At the SevenNet-l3i5 (machine-learned potential) level, RbKMgGeO4 (I-4) shows a ΘD (elastic) of 303.7 K. According to PET-OMAD-S (machine-learned potential), Sc₂InGa₂N₅ (No. 12) has an atomic volume of 11 A^3/atom. According to TASK, MgHgSeTe (No. 156) has a conduction-band effective mass of 0.11 mₑ. At the GGA-PBEsol level, Sc₄Al₂CN (No. 164) (at the lattice parameters of Sc₄Ga₂CN) shows a near-Fermi-level density of states (DOS, window half-width ≈ 0.2 eV) of 0.619 states/eV per atom. At the r²SCAN level, VRh (No. 10) ((001) in-plane biaxial strain of +1%) shows a lattice constant a of 4.529 Å, a length of lattice vector b of 2.781 Å, a cell parameter along the c axis of 6.489 Å, a ρ_calc of 9.426 g/cc, an average nearest-neighbor distance ⟨dNN⟩ of 2.527 Å and a minimum first-shell distance around V of 2.482 Å. At the r2SCAN0 level, AlSeCl7 (P1) (at 2 GPa) shows a computed Eg of 5.0 eV. At the OFR2 level, MoSi2-type Zr₂Pd (No. 139) (sheared by +4.5% between the [110] and [001] axes) shows a near-Fermi-level density of states (DOS, window half-width ≈ 0.2 eV) of 0.667 states/eV per atom, a Fermi velocity averaged over the Fermi surface of 4.321 10⁵ m/s, an elastic strain energy of 8.063 meV per atom and a shear stress of 2.954 GPa. At the HISS level, SrMgZn₂ (No. 166) (at the lattice parameters of SrMgCu₂) shows a computed Eg of 0.0 eV. At the r²SCAN level, Hf2AlC MAX phase (P63/mmc) shows a ΔHf of -0.8 eV per atom. According to GGA-PBEsol, Rh₃IrAl₄ (No. 123) has an elastic stiffness constant C33 of 348.9 GPa, an elastic stiffness constant C44 of 124.7 GPa, a Poisson's ratio from the Hill-averaged bulk and shear moduli of 0.281, a polycrystalline P-wave velocity of 6.232 km s⁻¹, a speed of sound (shear waves, polycrystal) of 3.442 km s⁻¹ and a ΘD (elastic) of 483.3 K. According to r²SCAN, AgSeO₃ (No. 11) ((001) in-plane biaxial strain of +1.5%) (remark: without LO-TO splitting) has a highest-frequency Γ mode without LO–TO splitting of 828 1/cm. According to GW (G0W0 from PBEsol), PbTi2O5 (C2) has a computed Eg of 4.2 eV. At the PBEsol+U level, AgCuGa₂O₄ (No. 187) shows a lowest optical phonon frequency at Γ (imaginary shown as negative) of 39.88 1/cm, an ε∞ (isotropic average) of 5.705 and a directionally averaged long-wavelength refractive index of 2.389. At the GGA-PBEsol level, WNi₃ (No. 223) shows a near-Fermi-level density of states (DOS, window half-width ≈ 0.2 eV) of 0.251 states/eV per atom, a G_VRH of 57.41 GPa, an E_Hill of 160.9 GPa, an elastic stiffness constant C11 of 503.6 GPa, an elastic stiffness constant C12 of 154.4 GPa and an elastic stiffness constant C44 of 20.99 GPa. At the MACE-MPA-0 (machine-learned potential) level, MgGeP₂ (No. 122) (sheared by +0.75% between the [100] and [001] axes) shows a lowest optical phonon frequency at Γ (imaginary shown as negative) of 105.0 1/cm. According to MS-B86bl, Cs₆H₄IBr (No. 12) (remark: doubtful: it includes the strain energy of another functional's geometry) has a ΔHf of -0.7 eV per atom. At the r²SCAN level, VCuAs (No. 129) shows a near-Fermi-level density of states (DOS, window half-width ≈ 0.4 eV) of 0.554 states/eV per atom. According to PET-OMat-S (machine-learned potential), MgTlInCl4 (Cm) has a speed of sound (shear waves, polycrystal) of 1.234 km s⁻¹ and a ΘD (elastic) of 133.0 K. According to r²SCAN, GaBrI2 (C2/m) has a conduction-band effective mass of 0.75 mₑ. According to GGA-PBEsol, Bi₂O₂Se (No. 139) (under uniaxial strain of +0.5% in the [001] direction) has a lattice constant a of 3.871 Å, a cell parameter along the c axis of 12.21 Å, a ρ_calc of 9.603 g/cc, an average nearest-neighbor distance ⟨dNN⟩ of 2.506 Å, a minimum first-shell distance around Se of 3.265 Å and a distance from selenium to the furthest atom in its first coordination sphere of 3.871 Å. Measurements on unstrained Bi2O2Se (tetragonal layered, I4/mmm) find a = 3.88, c = 12.16 Å. At the rVV10 level, ZrTeSe4 (C2/m) shows a harmonic average of the effective mass of holes over crystal directions of 0.131 mₑ, a G_VRH of 20.23 GPa, an E_Hill of 50.52 GPa and a Poisson's ratio from the Hill-averaged bulk and shear moduli of 0.248. At the GGA-PBEsol level, baddeleyite-type NbNO (P21/c) (+0.5% biaxial strain in the (010) plane) shows an elastic strain energy of 0.759 meV per atom and a mean in-plane normal stress in the tension-positive convention of 2.286 GPa. According to HSE06, CsZnAs (No. 187) has an elastic stiffness constant C13 of 10.01 GPa, an elastic stiffness constant C33 of 55.82 GPa, an elastic stiffness constant C44 of 13.12 GPa, a Poisson's ratio from the Hill-averaged bulk and shear moduli of 0.242, a polycrystalline P-wave velocity of 3.613 km s⁻¹ and a speed of sound (shear waves, polycrystal) of 2.108 km s⁻¹. At the HSE06 level, SrCuPb (No. 194) (remark: doubtful: it relaxed to a cell whose proportions differ from the given one's by over 8%; without LO-TO splitting) shows a highest-frequency Γ mode without LO–TO splitting of 163 1/cm.